DFT results

Compound	Space group	Case	Theory	Remark	Result	experiment
TlCu2Te2	I4/mmm, tetragonal	(001)-plane biaxial strain: +1%	LAK	-	electronic density of states near the Fermi level (within about 0.2 eV) 0.370 states/eV per atom; elastic strain energy 0.465 meV atom⁻¹; mean in-plane stress σ_∥ (positive = tensile) 0.525 GPa	-
LuScO3	P3m1, trigonal	-	DFT-PBEsol	without LO-TO splitting	top zone-centre optical mode 549 cm⁻¹	-
SnBiSbTe4	-	sheet, +3% biaxial strain in its plane	DFT-PBE	-	elastic strain energy 11.73 meV atom⁻¹; avg. in-plane σ_2D (tension > 0) 2.514 N/m	-
CsBaI3	Pm-3m	-	DFT-PBEsol	-	conduction-band effective mass 0.38 m₀	-
cubic aluminium fluoride	-	-	DFT-PBEsol	-	static dielectric constant 4.7	AlF3 (R-3c): static permittivity 6
titanium(IV) chloride	P2/c, monoclinic	(001)-plane biaxial strain: -0.8%	rev-vdW-DF2	-	volume per atom 24.4 Å^3/atom	unstrained TiCl4 (P21/c): volume 29.62 Å³/atom (150 K, diffraction)
Ti2ZrPb3O9	Cmmm, orthorhombic	-	DFT-r2SCAN	-	lattice parameter a 5.680 Å; length of lattice vector b 17.02 Å; lattice constant c 4.037 Å; volumetric mass density 8.106 g/cc; ⟨d_NN⟩ 2.095 Å; shortest Pb nearest-neighbour distance 2.522 Å	-
antimony sulfide	R-3m, rhombohedral	(0001)-plane biaxial strain: -0.5%	LDA (VWN)	doubtful: it includes the strain energy of another functional's geometry	elastic strain energy -1.055 meV atom⁻¹	-
GeSiO4	C2221, orthorhombic	-	DFT-r2SCAN	doubtful: it includes the strain energy of another functional's geometry	formation energy -2.38 eV atom⁻¹	-
dicesium trisulfide	Cmc21, orthorhombic	applied [010]–[001] shear of +5.4%	DFT-r2SCAN	-	conduction-band effective mass 0.68 m₀	-
GeInSbTe4	R3m, rhombohedral	lattice fixed to that of GeBiSbTe4	rev-vdW-DF2	doubtful	electronic density of states near the Fermi level (within about 0.2 eV) 0.646 states/eV per atom	-
GaInHgTe4	Ama2, orthorhombic	-	DFT-PBEsol	-	configurational energy (I-4 ordering taken as zero) 31.53 meV atom⁻¹	-